First-principles data

crystal  symmetry  system  theory  remark  result  measured
Ba$_{2}$Y$_{2}$LiAg$_{3}$  I4mm  -  WC  -  density of states within about 0.4 eV of the Fermi level 0.893 states/eV per atom  -
Y2ZrIn2  Immm  -  PBEsol  -  longitudinal speed of sound in a polycrystal 4.272 km/s; transverse speed of sound in a polycrystal 2.331 km/s; elastic Debye temperature 260.4 K  -
SnSi3  C2/m  -  HSE06  -  lattice constant a 13.40 Å; lattice constant b 4.041 Å; lattice constant c 6.991 Å; density 3.612 g/cm³; mean distance to the nearest neighbour 2.409 Å; β of the conventional cell 99.59 °  -
fct FePt  -  at a pressure of 6 GPa  MEAM (force field)  without LO-TO splitting  top optical phonon 239 cm⁻¹  -
LaRuIn$_{5}$  P4/mmm  -  PBEsol  -  elastic constant C33 128.5 GPa; elastic constant C44 48.86 GPa; Poisson's ratio (Hill average) 0.258; longitudinal speed of sound in a polycrystal 4.098 km/s; transverse speed of sound in a polycrystal 2.340 km/s; elastic Debye temperature 270.2 K  -
ordered PtS0.5Se0.5Te  R3m, no. 160  -  LDA  doubtful: it includes the strain energy of another functional's geometry  energy of formation 0.03 eV per atom  -
CsNa$_{2}$H$_{2}$F  Immm  -  r2SCAN  -  computed band gap 3.24 eV  -
HfZr$_{2}$Pd  P4/mmm  -  r2SCAN  without LO-TO splitting  top optical phonon 183 cm⁻¹  -
CoPt$_{2}$Ni  P2/m  -  HSE12  -  volume 13.8 Å³ per atom  -
TiCuGe  P4/nmm  -  BLYP  -  density of states within about 0.2 eV of the Fermi level 0.514 states/eV per atom  -
HfTiCo2W2  Imm2  -  PET-OMat-S (machine-learned potential)  -  volume 15.4 Å³ per atom  -
AlPSnS  P3m1  -  rVV10  -  bulk modulus 34 GPa  -
MgNbPt2  Cmmm  -  MS-PBEl  -  density of states within about 0.4 eV of the Fermi level 0.399 states/eV per atom  -
Pb4Se2STe  Cm  -  GFN1-xTB (tight binding)  -  volume 26.2 Å³ per atom  -
MnPt$_{4}$  I4/m  -  PBEsol  not the ground state  energy of formation -0.17 eV per atom  -
wurtzite ZnTe  P63mc  +3% biaxial strain in the (11-20) plane  HSE06  -  computed smallest direct gap 1.758 eV; energy relative to the unstrained cell 14.60 meV/atom; mean in-plane stress, positive in tension 2.626 GPa  ZnTe (P63mc): band gap = 2.3 eV (nanostructure, micro-photoluminescence of single nanowires at room temperature)